| Compound | Space group | System | Functional | Result | experiment |
|---|---|---|---|---|---|
| B2 MgSc | Pm-3m | - | DFT-r2SCAN | density 2.470 g/cm³; mean distance to the nearest neighbour 3.116 Å; lattice constant a 3.598 Å; mean distance from the Sc site to its 8 nearest neighbours 3.116 Å | a = 3.597 Å (CsCl type, stoichiometric composition) |
| orthorhombic Na3Ag3P2 | Pmmm | - | DFT-PBEsol | density 3.841 g/cm³; mean distance to the nearest neighbour 2.599 Å; lattice constant a 4.811 Å; lattice constant b 5.012 Å; lattice constant c 8.149 Å; mean distance from the Ag site to its first shell of neighbours 2.709 Å | - |
| tetragonal CsHgBr3 | I4/mcm | at 0.5 GPa | DFT-PBE | density 5.325 g/cm³; mean distance to the nearest neighbour 3.012 Å; shortest distance from Hg to another atom 2.821 Å | - |
| ZrWGe | P3m1 | - | DFT-PBE | density 10.16 g/cm³; mean distance to the nearest neighbour 2.651 Å; lattice constant a 3.357 Å; lattice constant c 5.822 Å; mean distance from the Ge site to its 6 nearest neighbours 2.687 Å | - |
| trigonal Cu2AgF3 | P-3m1 | - | DFT-PBEsol | density 6.766 g/cm³; mean distance to the nearest neighbour 2.222 Å; lattice constant a 2.929 Å; lattice constant c 9.643 Å; mean distance from the Cu site to its 6 nearest neighbours 2.177 Å | - |
| monoclinic Te8Se | C2 | - | DFT-PBEsol | density 6.530 g/cm³; mean distance to the nearest neighbour 2.831 Å; lattice constant a 7.395 Å; lattice constant b 4.299 Å; lattice constant c 17.59 Å; β of the conventional cell 90.18 ° | - |
| 3C-gallium monophosphide | - | - | DFT-PBE | density 4.001 g/cm³; mean distance to the nearest neighbour 2.385 Å; lattice constant a 5.509 Å; mean distance from the P site to its 4 nearest neighbours 2.385 Å | density = 4138 kg/m³ (zincblende, 298 K), a = 5.47 Å (zincblende, 298 K) |
| rhombohedral ScYAl2O6 | R32 | - | DFT-PBEsol | density 4.835 g/cm³; mean distance to the nearest neighbour 1.931 Å; lattice constant a 5.191 Å; lattice constant c 12.53 Å; mean distance from the Sc site to its 3 nearest neighbours 2.070 Å | - |
| BCT-zinc monoxide | - | - | PBE+D3(BJ) | density 5.361 g/cm³; mean distance to the nearest neighbour 1.951 Å; lattice constant a 5.547 Å; lattice constant c 3.277 Å; shortest distance from Zn to another atom 1.951 Å | ZnO (hexagonal, P63mc): density = 5.66 g/cm³ |
| rhombohedral Zn5Se2Te3 | R3m | - | DFT-PBE | density 5.323 g/cm³; mean distance to the nearest neighbour 2.566 Å; lattice constant a 4.250 Å; lattice constant c 51.90 Å; mean distance from the Zn site to its 4 nearest neighbours 2.602 Å | - |
| trigonal In2B4N5P | P3m1 | - | rev-vdW-DF2 | density 4.575 g/cm³; mean distance to the nearest neighbour 1.861 Å; lattice constant a 2.737 Å; lattice constant c 20.92 Å; mean distance from the In site to its 3 nearest neighbours 2.303 Å | - |
| HgBe2S2Se | Imm2 | - | DFT-PBEsol | density 5.553 g/cm³; mean distance to the nearest neighbour 2.191 Å; lattice constant a 3.623 Å; lattice constant b 11.20 Å; lattice constant c 5.331 Å; mean distance from the Be site to its 4 nearest neighbours 2.153 Å | - |
| hexagonal Ag2MgPb | P6_3/mmc | - | DFT-r2SCAN | density 8.285 g/cm³; mean distance to the nearest neighbour 2.830 Å; lattice constant a 4.914 Å; lattice constant c 8.573 Å; mean distance from the Ag site to its 11 nearest neighbours 3.117 Å | - |
| AgRu | P-6m2 | - | DFT-PBEsol | density 11.64 g/cm³; mean distance to the nearest neighbour 2.699 Å; lattice constant a 2.699 Å; lattice constant c 4.727 Å; mean distance from the Ru site to its 12 nearest neighbours 2.765 Å | - |
| tetragonal MnFeCo3Ni3 | P4mm | - | DFT-PBE | density 8.548 g/cm³; mean distance to the nearest neighbour 2.499 Å; lattice constant a 3.556 Å; lattice constant c 7.121 Å; mean distance from the Co site to its 12 nearest neighbours 2.511 Å | - |
| Cs2PbBrI5 | I4mm | - | DFT-PBEsol | density 5.167 g/cm³; mean distance to the nearest neighbour 3.158 Å; lattice constant a 8.054 Å; lattice constant c 11.77 Å; mean distance from the Pb site to its 6 nearest neighbours 2.934 Å | - |
| orthorhombic Ta2VAl9 | Fmmm | - | DFT-PBE | density 5.804 g/cm³; mean distance to the nearest neighbour 2.688 Å; lattice constant a 5.426 Å; lattice constant b 8.504 Å; lattice constant c 16.26 Å; mean distance from the V site to its 12 nearest neighbours 2.799 Å | - |
| tetragonal InGaAl2Sb4 | P-42m | - | DFT-PBE | density 4.760 g/cm³; mean distance to the nearest neighbour 2.725 Å; lattice constant a 6.330 Å; lattice constant c 6.317 Å; mean distance from the Sb site to its 4 nearest neighbours 2.740 Å | - |
| CsKSnCl6 | F-43m | -2.4% uniaxial strain along [001] | DFT-PBE | density 2.896 g/cm³; mean distance to the nearest neighbour 2.745 Å; shortest distance from Sn to its first shell of neighbours 2.467 Å; longest distance from Sn to its first shell of neighbours 2.480 Å; mean transverse strain 0.837 % | - |
| Ag2ZnSiSe4 | I-4 | - | DFT-r2SCAN | density 5.378 g/cm³; mean distance to the nearest neighbour 2.404 Å; lattice constant a 5.979 Å; lattice constant c 10.80 Å; mean distance from the Ag site to its 4 nearest neighbours 2.661 Å | - |
| hexagonal Rb2ThF6 | P-62m | - | DFT-r2SCAN | density 5.501 g/cm³; mean distance to the nearest neighbour 2.444 Å; lattice constant a 6.853 Å; lattice constant c 3.837 Å; mean distance from the Rb site to its 9 nearest neighbours 2.905 Å | a = 6.85, c = 3.83 Å (diffraction) |
| cubic Cs2YAuCl6 | Fm-3m | - | DFT-PBE | density 3.987 g/cm³; mean distance to the nearest neighbour 2.894 Å; lattice constant a 10.84 Å; mean distance from the Cs site to its 12 nearest neighbours 3.833 Å | - |
| cubic Na3AgO | Pm-3m | -0.8% biaxial strain in the (001) plane | DFT-PBEsol | density 3.322 g/cm³; mean distance to the nearest neighbour 2.478 Å; shortest distance from O to its first shell of neighbours 2.283 Å; longest distance from O to its first shell of neighbours 2.311 Å; strain normal to the (001) plane 0.429 % | - |
| orthorhombic CaZn2Si2 | Imm2 | - | DFT-PBE | density 4.086 g/cm³; mean distance to the nearest neighbour 2.606 Å; lattice constant a 4.088 Å; lattice constant b 4.368 Å; lattice constant c 10.33 Å; mean distance from the Ca site to its 16 nearest neighbours 3.282 Å | - |